{"compound": "trigonal AgMgPuCl6", "space_group": "P-31c, trigonal", "method": "r²SCAN+U", "volume [Å³ per atom]": 26}
{"compound": "tetragonal SrRhPdSi2", "space_group": "I-4m2, tetragonal", "method": "r2SCAN", "volume [Å³ per atom]": 18}
{"compound": "cubic PtZnSb", "space_group": "F-43m, cubic", "method": "r2SCAN", "volume [Å³ per atom]": 20}
{"compound": "MnZnGa2", "space_group": "P4/mmm", "method": "r2SCAN", "volume [Å³ per atom]": 15}
{"compound": "monoclinic C20S2F14", "space_group": "C2/m, monoclinic", "method": "r²SCAN+rVV10", "volume [Å³ per atom]": 12, "measured": "volume = 11.92 Å³/atom (100 K, diffraction)"}
{"compound": "trigonal PdAuGe2", "space_group": "P-3m1, trigonal", "method": "r2SCAN", "volume [Å³ per atom]": 18}
{"compound": "triclinic Rb2Se3O7", "space_group": "P-1, triclinic", "method": "r2SCAN", "volume [Å³ per atom]": 19}
{"compound": "orthorhombic Ca6RuN5", "space_group": "Cmcm, orthorhombic", "method": "r2SCAN", "volume [Å³ per atom]": 17}
{"compound": "monoclinic Li3GaH6", "space_group": "P21/c, monoclinic", "method": "r2SCAN", "volume [Å³ per atom]": 8}
{"compound": "orthorhombic ScZr5", "space_group": "Cmmm, orthorhombic", "method": "r2SCAN", "volume [Å³ per atom]": 23}
{"compound": "orthorhombic Tl2PdBr3Cl", "space_group": "Amm2, orthorhombic", "method": "r²SCAN+rVV10", "volume [Å³ per atom]": 32}
{"compound": "rhombohedral MgTe", "space_group": "R-3m, rhombohedral", "method": "r²SCAN+rVV10", "volume [Å³ per atom]": 33, "measured": "MgTe (P63mc): volume = 33.00 Å³/atom (diffraction)"}
{"compound": "monoclinic Y4CoPd", "space_group": "C2/c, monoclinic", "method": "r2SCAN", "volume [Å³ per atom]": 26}
{"compound": "Sr3Zn2In3", "space_group": "Cmcm", "method": "r2SCAN", "volume [Å³ per atom]": 29}
{"compound": "orthorhombic Hg2InCl", "space_group": "Cmcm, orthorhombic", "method": "r²SCAN+rVV10", "volume [Å³ per atom]": 27}
{"compound": "tetragonal CeCu4Al8", "space_group": "I4/mmm, tetragonal", "method": "r2SCAN", "volume [Å³ per atom]": 15}